| crystal | space group | case | theory | remark | result | measured |
|---|---|---|---|---|---|---|
| SrCa2Br2F4 | I4/mmm | - | a hybrid's calculation of manganese's light (HSE06 ΔSCF on r²SCAN+U's structure, scaled to measurement) | - | photon energy of Mn(II) emission 2.35 eV | - |
| Ba4LaIn2HfO10 | No. 123 | no spin | r2SCAN | - | formation energy per atom -2.88 eV/atom | - |
| MgSnN2 | No. 227 | - | r²SCAN+rVV10 | - | ρ 6.38 g cm⁻³; decomposition energy (negative if stable) 38 meV/atom; E_coh per atom 4.24 eV/atom | - |
| KBaSrLaTi4O12 | No. 38 | - | HSE06 | - | net magnetic moment μ 0.00 μ_B/atom | - |
| Ba2AsSe | No. 141 | - | r2SCAN | - | bulk modulus K 34 GPa | - |
| Pm2Zr2O7 | No. 40 | (011) surface | r2SCAN | - | surface energy γ 1.03 J/m² | - |
| NiSc3O6 | No. 2 | - | r2SCAN | the magnetic order is undecided | maximum local magnetic moment 0.87 μB; magnetization 0.10 T; magnetic energy difference ΔE = E_other − E_FM (lowest-energy other order) 1 meV per magnetic atom | - |
| As2S3 | No. 14 | - | DD-RSH-CAM | - | computed DD-RSH-CAM band gap 2.69 eV | band gap 2.5 eV (monoclinic) |